RPBE gives Si5Ge2Sn3 (space group No. 8) a density of states within about 0.4 eV of the Fermi level of 0.089 states/eV per atom.

r2SCAN+D4 gives monoclinic InSe (space group C2/m) a calculated smallest direct gap of 1.670 eV. In experiments on InSe (rhombohedral, R3m), the smallest direct gap is 1.35 eV.

GGA-PBE gives rock-salt NbC (space group No. 225) a volume of 11.3 Å³/atom. When it is measured, the volume is 11.16 Å³/atom (diffraction).

GGA-PBE predicts that a v_Cd⁰ center (site 2 of 2) in SnCd2GeO6 (space group No. 146) (40-atom cell) (remark: doubtful: the moment doesn't fit the electron count, so bands are partly filled on this k-mesh) has a net spin moment of the cell of 1.805 μB and a largest spin moment on one atom of 0.169 μB.

HSE06@PBE gives a (100) slab of BiSi2TaO8 (space group No. 119) (3.4 Å film) a calculated smallest direct gap of 3.359 eV.

HSE06@PBE gives a free-standing 2D crystal of Ge4S2SeTe (space group No. 6) (1 layer) (remark: doubtful) an ionization potential of 4.19 eV.

PBE0@PBE gives the (001) surface of Al4GeO8 (space group C2/m) (15.1 Å film) a calculated smallest direct gap of 4.635 eV.

GGA-PBE predicts that Ta substituting for Ti in TiSiO4 (space group Cmmm) (1 in 4) (remark: doubtful: it includes the strain energy of another functional's geometry) has a substitution energy of 0.87 eV.

revTPSS predicts that a Ga_In center in epsilon-InAu3 (25% Ga) (remark: doubtful) has a density of states within about 0.4 eV of the Fermi level of 0.321 states/eV per atom.

GGA-PBE predicts that a (100) slab of TaCrO4 (space group No. 65) (9.8 Å film) has a surface energy of 1.58 J/m2.

GGA-PBE predicts that F substituting for O in HfO2 (space group P42/nmc) (under -3% of biaxial strain in the (001) plane, 12.5% F) has a lattice constant a of 3.481 Å and a mean distance from the doped site to its 2 nearest neighbours of 2.285 Å.

LAK predicts that InAlSc3N5 (space group No. 10) has a calculated band gap of 1.55 eV.

GGA-PBEsol gives a Ga_In⁰ center in ZnGaInO4 (space group No. 160) (28-atom cell) a calculated widest gap near the Fermi level of 1.161 eV and a calculated gap between filled and empty levels of 1.161 eV. When undoped ZnGaInO4 (R-3m) is measured, the band gap is 3.27 eV (powder, optical gap).

GGA-PBEsol predicts that Bi substituting for Si in YScSi2O7 (space group C2) (1 in 6) has a substitution energy of 7.85 eV.

GGA-PBE gives a (11-20) slab of Cd5SSe2Te2 (space group No. 160) (4.5 Å film) an ionization potential of 5.65 eV.

GGA-PBE predicts that a v_Al⁰ center (next to 8 Al and 4 Ti) in Al12MoWTi2 (space group No. 139) (32-atom cell) has a density of states within about 0.4 eV of the Fermi level of 0.392 states/eV per atom.

GGA-PBE gives NbZrTi2O8 (space group No. 21) a volume of 12.9 Å³/atom.

GGA-PBE predicts that a (010) slab of AlGa3As4 (space group No. 8) (4.0 Å film) (remark: doubtful: it includes the strain energy of another functional's geometry) has a surface energy of 0.47 J/m2.

r2SCAN+rVV10 gives a free-standing 2D crystal of PtHfSe3Te (space group No. 6) (2 layers) (remark: doubtful) an ionization potential of 4.72 eV.

GGA-PBE gives the (100) surface of HfTiO4 (space group Pmn21) (7.8 Å film) (remark: doubtful: it includes the strain energy of another functional's geometry) a surface energy of 0.46 J/m2.

LDA predicts that a sheet of WSSe (space group P-3m1) (1 layer) (remark: doubtful) has an electron effective mass of 0.30 m_e.

r2SCANh predicts that a C_N center in willemite-II Si3N4 (1 in 16) (remark: doubtful) has a calculated widest gap near the Fermi level of 2.483 eV. As measured, undoped Si3N4 (amorphous) has a band gap of 5.0 eV (298 K).

GGA-PBEsol gives SnSi5 (space group No. 119) (remark: without LO-TO splitting) a highest zone-center phonon of 477 cm-1.

AM05 predicts that a Bi_Se center (site 4 of 10) in HgZn3Cd8S2Se10 (space group No. 1) (1 in 10) (remark: doubtful) has a net spin moment of the cell of 0.110 μB and a largest spin moment on one atom of 0.030 μB.